Calculated properties

Calculations on CdLaLiAs2 (Pmmm) with DFT-PBEsol yield a frequency of the lowest Γ-point optical mode (negative values denote imaginary frequencies) of 38.11 cm^-1.
Calculations on a nanosheet of GeBi2Te4 (isotropic in-plane strain of +1.5%) with MS2 (remark: doubtful) yield a CBM depth below vacuum of 4.58 eV.
Calculations on TiSi (titanium monosilicide) (Cmmm) (under uniaxial strain of +1% in the [010] direction) with MACE-MPA-0 (machine-learned potential) (remark: without LO-TO splitting) yield a highest Γ-point phonon frequency of 378 cm^-1.
With DFT-PBEsol, we obtain for Cu3Se2 (Cmm2) ((001)-plane biaxial strain: -3.6%) a density of states N(E) averaged over approximately EF ± 0.2 eV of 0.752 states/eV per atom.
Calculations on SnHg2Se4 (I-4) with RPBE yield a mean atomic volume of 32.8 A^3/atom. When it is measured, the volume is 27.55 Å³/atom (diffraction).
With MACE-MPA-0+D3(BJ) (machine-learned potential), we obtain for Sn3SiSe8 (P-3m1) a bulk modulus of 30 GPa.
With PBE+D3(BJ), we obtain for WMoSe2Te2 (P21/m) (+0.75% uniaxial strain along [100]) a maximum first-shell Se–neighbour separation r_max of 2.551 angstrom and a mean strain normal to the load axis of -0.263 %.
Calculations on ZrPtS4 (P2/m) (-1.5% biaxial strain in the (100) plane) with PBE+D3(BJ) yield a computed bandgap of 0.55 eV.